Simulation summary

1. fcc Ca (Fm-3m), (110) surface, 9.6 Å film: GGA-PBEsol density of electronic states g(E) within roughly 0.2 eV on either side of the Fermi level 1.474 states/eV per atom
2. Ga2PAs (P3m1), (11-20) surface, 5.9 Å film: HSE06@PBE theoretical min. direct gap 1.575 eV; vs experiment: GaP0.5As0.5 (alloy, F-43m): smallest direct gap = 2.04 eV (polycrystal, 1e+17 carriers per cm³, 300 K, electroreflectance)
3. monoclinic ordered W0.5Mo0.5Se2 (#12): PBE0@PBE theoretical min. direct gap 2.336 eV; vs experiment: W0.5Mo0.5Se2 (alloy, P63/mmc): smallest direct gap = 1.6 eV (80 K, reflectance)
4. tetragonal ordered Sr2Zr0.5Ti0.5MnO6 (#139): GGA-PBEsol (remark: not the ground state) magnetization M 0.3 Bohr magnetons per atom
5. monoclinic InSn (#12), (010) face, film 5.1 angstroms in thickness: GGA-PBEsol mean NN distance 3.176 Å, film thickness t from the outermost nuclear positions 3.238 Å, shortest interatomic contact 3.030 Å
6. aluminium antimonide (AlSb), (110)-oriented film, thickness ~8 Å, As replacing the outermost Sb atoms: PBEsol+D3(BJ) WF 4.9 eV
7. rhombohedral ordered CdSe0.5Te0.5 (#160), (11-20) face, film 9.1 angstroms in thickness: MACE-MPA-0+D3(BJ) (machine-learned potential) surface energy γ 0.3 J/m^2
8. zinc-blende cadmium monosulfide, (110) face, film 16.5 angstroms in thickness: HSEsol theoretical min. direct gap 2.240 eV; vs experiment: bulk CdS (sphalerite, F-43m): band gap = 2.42 eV (298 K)
9. InTe (P63/mmc), sheet, 2 layers: HSE06@PBE electron affinity (EA) 3.9 eV
10. orthorhombic SrCaTiSnO6 (#47): MACE-MPA-0 (machine-learned potential) formation energy per atom -2.8 eV per atom
11. trigonal Ga3AsSb2 (#156), (11-20) face, film 4.2 angstroms in thickness: GGA-PBEsol electron affinity (EA) 3.9 eV
12. CuAl3 (P-3m1), (10-10) surface, 4.8 Å film: GGA-PBE (remark: doubtful) density of electronic states g(E) within roughly 0.2 eV on either side of the Fermi level 0.210 states/eV per atom
13. triclinic ordered YGaAl0.5In0.5N3 (#1): LDA orientationally averaged effective hole mass (harmonic average) 1.528 mₑ, ΔE_mix vs. Cm YGaAlN3 and Cm YGaInN3 -7.721 meV per atom
14. triclinic sodium ferrate(IV) (Na4FeO4) (#2), substitutional Mg on the Na site (site 3 of 4), 12.5% Mg substitution: r²SCAN unit cell dimension a 5.759 Å, lattice parameter b 5.554 Å, unit-cell parameter c 8.269 Å, avg. dopant–NN distance (5 neighbors) 2.082 Å, relative variation of the volume per atom -2.017 %
15. orthorhombic Li2AgAu5 (#21): MACE-MPA-0 (machine-learned potential) formation energy per atom -0.3 eV per atom
16. orthorhombic nickel monogermanide (#62), (100) face, film 5.3 angstroms in thickness: GGA-PBEsol WF 4.5 eV
17. TaSnSe4 (P-3m1): LDA density of electronic states g(E) within roughly 0.4 eV on either side of the Fermi level 0.331 states/eV per atom
18. monoclinic ordered Hf0.25Zr0.25Ti0.5O2 (#8): B3LYP (remark: doubtful: it includes the strain energy of another functional's geometry) ΔE_mix vs. C2/m ZrTiO4 and C2/m HfTiO4 0.379 meV per atom
19. hexagonal ordered Mo0.5W0.5S2 (#187), neutral O in an interstitial position, pure-element reservoirs, 24-atom supercell: GGA-PBE (remark: doubtful: it includes the strain energy of another functional's geometry) formation energy E_f 2.0 eV
20. MgZn4O5 (Imm2): GGA-PBEsol isotropic shear modulus μ (Hill approximation) 40.26 GPa, Hill-averaged Young's modulus 110.2 GPa, Poisson's ratio (Voigt–Reuss–Hill average) 0.369
21. monoclinic Mg3Cd2ZnO6 (#12): revPBE ΔE_mix vs. C2/m Mg5ZnO6 and C2/m Cd5ZnO6 42.68 meV per atom
22. tetragonal platinous sulfide, (101) face, film 9.0 angstroms in thickness: r²SCAN IP 5.6 eV
23. orthorhombic ordered Sc0.6Al0.2Ga0.2N (#44): r²SCAN highest Γ-point phonon frequency of the simulation cell 701.2 1/cm
24. monoclinic ordered Ga0.25Al0.75N (#8), (010) face, film 4.7 angstroms in thickness: HSE06@PBE IP 6.3 eV
25. orthorhombic VWSi4 (#65), (010) face, film 3.9 angstroms in thickness: r²SCAN WF 4.5 eV
26. TaMoSe4 (P-6m2), neutral Mo-on-Ta antisite, 24-atom cell: PBE+D3(BJ) (remark: doubtful) density of electronic states g(E) within roughly 0.4 eV on either side of the Fermi level 0.314 states/eV per atom
27. monoclinic ordered In0.25Ga0.75N (#6), neutral Ga vacancy (site 3 of 3), pure-element reservoirs, 32-atom supercell: GGA-PBE formation energy E_f 6.7 eV
28. hexagonal NbCrAlC (#186), substitutional Ge on the C site, site fraction 1/8: r²SCAN density of electronic states g(E) within roughly 0.4 eV on either side of the Fermi level 0.594 states/eV per atom
29. hexagonal YGa2 (#191), substitutional Cd on the Ga site, site fraction 1/16: GGA-PBEsol density of electronic states g(E) within roughly 0.4 eV on either side of the Fermi level 0.436 states/eV per atom
30. monoclinic AgGaSeTe (#8), (010) face, film 7.9 angstroms in thickness: GGA-PBEsol (remark: doubtful: the cells may differ in a second way, such as a distortion that only some of them made, so their differences needn't come from the stated change) density of electronic states g(E) within roughly 0.2 eV on either side of the Fermi level 0.186 states/eV per atom
31. tetragonal tantalum monoarsenide (TaAs) (#109): HSE06 (remark: doubtful: the gap is so narrow that the bands may be crossed or inverted) theoretical E_gap 0.1 eV
32. tetragonal AgCuIn4 (#97), (100) face, film 6.9 angstroms in thickness: r²SCAN theoretical E_gap 0.0 eV